According to r2SCAN, Mn11Mo2Ti6 in P-6m2 has a cell volume per atom of 14.2 A^3/atom.

At the DD-r²SCANH level, AlN in P63/mmc shows an energy by which the lowest direct gap exceeds the band gap with the DD-r2SCANH functional of 0.32 eV.

At the r²SCAN+rVV10 level, BaIrP2O8 in C2/m (remark: the magnetic order is undecided) shows a maximum local magnetic moment of 0.42 μB, a saturation magnetization of 0.00 T and a magnetic energy difference ΔE = E_other − EFM (lowest-energy other order) of -1 meV per magnetic atom.

According to r2SCAN, Zn3Ge3N4 in Pc has a ΔHf of -0.20 eV atom⁻¹.

According to G0W0 with the Bethe-Salpeter equation (from r²SCAN), C42H22O2N6S8 in P-1 (remark: estimated for the indirect exciton, with the direct one at 1.84 eV) has a computed G0W0+BSE optical gap of 1.52 eV.

At the r2SCAN level, the (21-31) BeOs3Zr3Si2 surface in P-62m shows a γ_surf of 2.84 J/m^2.

According to r2SCAN, the (01-12) Al3SbTe3 surface in R3m (remark: may be polar) has a γ_surf of 0.47 J/m^2.

At the PBEsol level, Co2Zr6C5N in Pmmm shows a shear modulus of 141 GPa and a tensile modulus of 349 GPa.

At the r2SCAN level, NiAuS2 in R-3m shows a crystal density of 7.54 g/cc, a formation energy with respect to competing phases of -2 meV/atom, a cohesive energy (E_coh) of 3.83 eV atom⁻¹ and a total DOS at the Fermi energy of 0.38 per eV per atom.

According to r2SCAN, Al6Fe4MnCd4S20 in R-3m has a ΔHf of -0.91 eV atom⁻¹.

According to r2SCAN, Nb7Fe8Sb8 in F-43m has an incompressibility of 146 GPa.

At the r2SCAN level, Y4O5 in P-3m1 shows a cell volume per atom of 15.2 A^3/atom.

According to r²SCAN+U, Cs2TiO3 in Cmcm has a ΔHf of -2.60 eV atom⁻¹.

At the r²SCAN+U level, CuHgO2 in I41/a shows a cell volume per atom of 12.8 A^3/atom.

At the r²SCAN+U level, WMn3O6 in Ia-3 shows a shear modulus of 60 GPa and a tensile modulus of 158 GPa.

According to r²SCAN+rVV10, lead(II) chromate in P21/c has an incompressibility of 44 GPa. Measurements on PbCrO4 (P21/c) find a bulk modulus of 57 GPa (powder, 295 K, X-ray diffraction in a diamond cell).

According to r2SCAN, LaMn3AlN4 in P42/m has a maximum local magnetic moment of 3.43 μB, a saturation magnetization of 0.00 T, a spin polarization ratio at the Fermi energy (absolute value) of 0.00 % and a magnetic energy difference ΔE = E_other − EFM (lowest-energy other order) of -340 meV per magnetic atom.

According to r2SCAN, Al3Be3Sc2YSi3C9 in P63 has a ΔHf of -0.39 eV atom⁻¹.

At the r²SCAN+rVV10 level, AlCu4P2 in R-3m shows a ΔHf of -0.04 eV atom⁻¹.

At the r²SCAN+rVV10 level, FeCuSeS in I212121 shows a crystal density of 4.98 g/cc, a formation energy with respect to competing phases of 16 meV/atom and a cohesive energy (E_coh) of 4.14 eV atom⁻¹.

At the r2SCAN level, Ga2CuMn4Hf2C3 in Cmcm shows a crystal density of 9.23 g/cc, a formation energy with respect to competing phases of 96 meV/atom, a cohesive energy (E_coh) of 5.22 eV atom⁻¹ and a total DOS at the Fermi energy of 0.47 per eV per atom.

At the r2SCAN level, FeMgC in P4/nmm (NSP calculation) shows a crystal density of 4.89 g/cc, a cohesive energy (E_coh) of 4.28 eV atom⁻¹ and a total DOS at the Fermi energy of 0.463 per eV per atom.

At the r²SCAN+rVV10 level, B1 rubidium fluoride shows a crystal density of 3.98 g/cc, a formation energy with respect to competing phases of -543 meV/atom and a cohesive energy (E_coh) of 3.78 eV atom⁻¹. Measurements on it find a density of 3.843 g/cm³ (rock salt, 300 K, X-ray density) and a cohesive energy of 171.5 kcal/mol.

According to r²SCAN+U, Cr5Sc5HgF30 in I-4 has a crystal density of 3.43 g/cc and a formation energy with respect to competing phases of 47 meV/atom.

At the r²SCAN+rVV10 level, holmium oxide bromide in P4/nmm shows an incompressibility of 43 GPa.

At the r2SCAN level, CuLaBa3As4 in Pm shows a total magnetic moment per atom of 0.00 μB/atom.

According to PBEsol+DMFT at 600 K with a fixed double counting, Pt6VTa in P4/mmm (double counting: fixed, bands: pbesol, kelvin: 600) has a magnetic-ion PDOS normalized to the total DOS at the poorer DMFT gap edge (0 when the gap is absent or determined by a wide band) of 0.00 %.

At the r²SCAN+DMFT at 600 K with a fixed double counting, paramagnetic level, ZrCo3Rh4 in P4/mmm (double counting: fixed, bands: r2scan, kelvin: 600) shows a DMFT bandgap Eg in the PM phase of 0.0 eV, a largest persistent on-site moment along one axis in the paramagnetic DMFT solution of 1.27 μB and a largest single-axis instantaneous local moment from dynamical mean-field theory of 1.80 μB.

According to r²SCAN+rVV10, harmonic, OsTm5Te4 in I4/m has a r2SCAN-calculated lowest optical vibrational frequency at Γ (minus sign for imaginary modes) of 27 cm^-1, a r2SCAN maximum zone-center phonon frequency without the nonanalytic correction of 167 cm^-1, a softest cell-doubling zone-boundary phonon in r2SCAN (imaginary frequencies given as negative) of -34 cm^-1, a r2SCAN most negative phonon frequency (0 if no imaginary modes) of -34 cm^-1 and a highest frequency in the r²SCAN phonon dispersion of 176 cm^-1.

At the r²SCAN+rVV10 level, CrAlPtSe4 in P21/m (remark: the magnetic order is undecided) shows a total magnetic moment per atom of 0.43 μB/atom.

At the r2SCAN level, K2CuMn2HS4 in C2/m shows a maximum local magnetic moment of 3.98 μB, a saturation magnetization of 0.00 T and a magnetic energy difference ΔE = E_other − EFM (lowest-energy other order) of -251.1 meV per magnetic atom.

According to r2SCAN, Cs2Se2O7 in P1 has a ΔHf of -1.21 eV atom⁻¹.